formula  symmetry  system  functional  remark  volume [Å^3/atom]  expt.
10H-ZnS  -  -2% axial strain in the [1-100] direction  PBEsol  -  19  unstrained ZnS (10-layer polytype, P63mc): volume = 19.76 Å³/atom (diffraction)
tetragonal W3MoO12  P4mm, tetragonal  -  r²SCAN  -  14  -
CsCl-type MgRh  Pm-3m  -  MACE-MPA-0 (machine-learned potential)  -  15  volume = 14.88 Å³/atom (diffraction)
orthorhombic TiSnO4  Cmmm, orthorhombic  -  PBEsol  -  11  -
CsRbPdBr5Cl  Imm2  -  r²SCAN  -  33  -
monoclinic MnFe3  P2/m, monoclinic  -  rSCAN  doubtful  12  -
VNb2N3  P-6m2  -  LDA  -  10  -
AgBiSeTe  R3m  -2.4% biaxial strain in the (11-20) plane  revPBE+D3(BJ)  -  30  -
tetragonal La2RuAlO6  P4/mmm, tetragonal  -  PET-OMat-S (machine-learned potential)  -  12  -
trigonal GaAlP2  P3m1, trigonal  -0.5% axial strain in the [0001] direction  GFN1-xTB (tight binding)  -  22  -
trigonal Au2CuIn  P3m1, trigonal  -  PBEsol  -  17  -
orthorhombic Mo3ZrN2  Amm2, orthorhombic  at a pressure of 15 GPa  r²SCAN  -  13  -
orthorhombic Al3B5N8  Imm2, orthorhombic  at a pressure of 1.5 GPa  optB88-vdW  -  9  -
rhombohedral Li2ZrWO6  R3, rhombohedral  -  r²SCAN  -  11  -
rock-salt AgF  Fm-3m  +1% biaxial strain in the (110) plane  MACE-MPA-0 (machine-learned potential)  -  16  unstrained AgF (Fm-3m): volume = 14.89 Å³/atom (diffraction)
rhombohedral Li4Au2AgAl  R-3m, rhombohedral  -  PBEsol  -  14  -
tetragonal Mg2CoZnO4  P4mm, tetragonal  -  PBEsol  not the ground state  9  -
orthorhombic HfTiSi2O8  Pmmm, orthorhombic  ε_biax = -3% in the (010) plane  PET-OMAD-S+D3(BJ) (machine-learned potential)  -  9  -
CdGe2ZnS4  P4mm  at 3 GPa  rev-vdW-DF2  -  20  -
orthorhombic ScInAlN3  Imm2, orthorhombic  +0.8% axial strain in the [001] direction  SevenNet-l3i5+D3(BJ) (machine-learned potential)  -  11  -
tetragonal Cd3Hg2Se5  I-4m2, tetragonal  -  PBEsol  -  29  -
tetragonal Li4ZrTiSi2O10  P4mm, tetragonal  ε_biax = -2.4% in the (001) plane  LAK  -  10  -
tetragonal HfZrSe4  P-4m2, tetragonal  -  WC  -  23  -
B2 PtAl  Pm-3m  -  PW91  -  15  -